Simulation summary

Calculations on a neutral Rh vacancy (V(Rh)) in ordered W0.5Mo0.5Rh (#139) (supercell of 32 atoms) with HSE06 yield a DOS near E_F (about ±0.4 eV) of 0.498 states/eV per atom.

With r²SCAN, we obtain for the (100) surface plane of Co2PdNi (#119) (thickness t = 5.4 Å) a magnetic moment of 1.3 μ_B/atom.

Calculations on the (110) surface plane of Ir2Rh (#139) (thickness t = 9.5 Å) with MS0 yield a DOS near E_F (about ±0.2 eV) of 1.130 states/eV per atom.

Calculations on Co replacing Pt (Co(Pt)) (3-fold site) in Pt2S3 (platinum sesquisulfide) (#166) (1/12 substitution) with r2SCAN+rVV10 yield a DOS near E_F (about ±0.4 eV) of 0.243 states/eV per atom.

Calculations on Cu4MnSe4 (#121) with r²SCAN yield a heat of formation of -0.4 eV per atom.

Calculations on Pb replacing Cu (Pb(Cu)) in stannite-type copper cadmium tin selenide (1/8 substitution) with r2SCAN+rVV10 yield a calculated widest band gap in the vicinity of the Fermi level of 0.295 eV and a calculated energy of the lowest unoccupied state relative to the highest occupied state of 0.000 eV. In experiments on undoped Cu2CdSnSe4 (I-42m), the band gap is 0.89 eV.

Calculations on Zn replacing Ag (Zn(Ag)) (site 2 of 4) in Ag4Al7 (#1) (1/12 substitution) with r²SCAN (remark: doubtful) yield a substitutional energy of 0.0 eV.

With HSE12+SOC, we obtain for the (010) surface of Ba3MgGe2 (Ibam) (7.7 Å film) a calculated lowest direct bandgap of 0.583 eV.

Calculations on the (100) surface of Hg3STe2 (Imm2) (6.7 Å film) with HSE06 yield a calculated lowest direct bandgap of 1.476 eV.

With r²SCAN, we obtain for Ge substituting for In in TiCu9In2 (R-3m) (1 in 8) a DOS near E_F (about ±0.4 eV) of 0.491 states/eV per atom.

With HSE06, we obtain for a (010) film of WPt3Ni (about 14 Å thick (on the ordered crystal's own axes), with Ir for the outermost Pt) a calculated E_g of 0.0 eV.

Calculations on a 2D form of GeBiSbTe4 (#6) (2-layer stack) with LDA (remark: doubtful) yield a work function of 5.4 eV.

Calculations on Cu3AlGa2Te6 (#157) with SCAN (remark: doubtful: it includes the strain energy of another functional's geometry) yield a heat of formation of -0.2 eV per atom.

Calculations on ordered Na0.75Li0.25BC (#187) with HSE06 yield a cell volume per atom of 9 Å3/atom.

With HSE12s, we obtain for the (100) surface plane of Ti2ZnAl3 (#65) (thickness t = 5.8 Å) a work function of 4.1 eV.

With PET-OMAD-S (machine-learned potential), we obtain for the (010) surface of Mg2B (C2/m) (9.4 Å film) a surface formation energy of 1.2 J/m².

With optB88-vdW, we obtain for Y6CoBr10 (P-1) a largest on-site spin moment of 0.138 Bohr magnetons.

With HSE06, we obtain for Cu replacing Ni (Cu(Ni)) (site 4 of 4) in TiMoNi4Si9 (#8) (1/12 substitution) a DOS near E_F (about ±0.4 eV) of 0.304 states/eV per atom.

With rVV10, we obtain for Zr4SnSe10 (#12) a cell volume per atom of 26 Å3/atom.

With PBE0@PBE, we obtain for the (110) surface plane of zinc-blende aluminium arsenide (#216) (thickness t = 8.0 Å) an IP of 6.2 eV. Experimentally, AlAs (F-43m) has an ionisation energy of 6 eV.

Calculations on the (11-20) surface of HgZn2S2Se (P3m1) (4.0 Å film) with HSE06 yield a surface formation energy of 0.2 J/m².

Calculations on Sn replacing Ti (Sn(Ti)) (site 1 of 2) in ZrTi2NbN4 (#99) (1/8 substitution) with r2SCAN+rVV10 yield a substitutional energy of 6.5 eV.

With r²SCAN, we obtain for a film, in (010) orientation, of V3WRu2 (~13 Å thick ({110} of the parent cubic lattice), outermost Ru replaced by Co) a DOS near E_F (about ±0.2 eV) of 0.655 states/eV per atom.

With vdW-DF2, we obtain for the (11-20) surface of BeHgZn2S4 (R3m) (9.4 Å film) an electron affinity χ of 4.5 eV.

Calculations on a neutral Mo vacancy in Mo2VO6 (P42/mnm) (36-atom cell) with LDA yield a DOS near E_F (about ±0.4 eV) of 0.418 states/eV per atom, a spin polarization P close to the Fermi level of 21.05 %, a total magnetization of the cell of 2.69 Bohr magnetons and a largest on-site spin moment of 1.006 Bohr magnetons.

With HSE06, we obtain for Rb3KGa4H4 (Pm) (remark: doubtful: it includes the strain energy of another functional's geometry) an energy of mixing ΔE_mix (reference states: KGaH and RbGaH, both in space group R-3m) of 1.038 meV/atom.

With vdW-DF2, we obtain for a neutral Cu vacancy in a sheet of Cu2CrS4 (28-atom cell) an IP of 5.8 eV.

Calculations on Cr replacing Al (Cr(Al)) in vanadium aluminium carbide MAX phase (with 12.5% chromium) with PBEsol (remark: doubtful) yield a total magnetization of the cell of 0.957 Bohr magnetons and a largest on-site spin moment of 1.666 Bohr magnetons.

With PBEsol, we obtain for the (001) surface plane of TaTi4C5 (#87) (thickness t = 4.3 Å) a work function of 3.8 eV.

Calculations on Zr2CoNiSi2 (#26) with PET-OMat-S (machine-learned potential) yield a K_0 of 155 GPa.

With HSEsol, we obtain for a film, in (110) orientation, of Nb4W3Mo4 (film thickness ~9 Å, plane indexed on the ordered lattice, Co replacing the outermost W atoms) a DOS near E_F (about ±0.2 eV) of 0.571 states/eV per atom, a spin polarization P close to the Fermi level of -0.21 % and a largest on-site spin moment of 1.949 Bohr magnetons.

With r²SCAN, we obtain for Cl substituting for Te in ZnTe (F-43m) (3.7% Cl) an a-axis lattice constant of 6.115 Å, an average distance from the dopant site to its 4 nearest neighbors of 2.656 Å and a volumetric strain based on volume per atom of 0.076 %.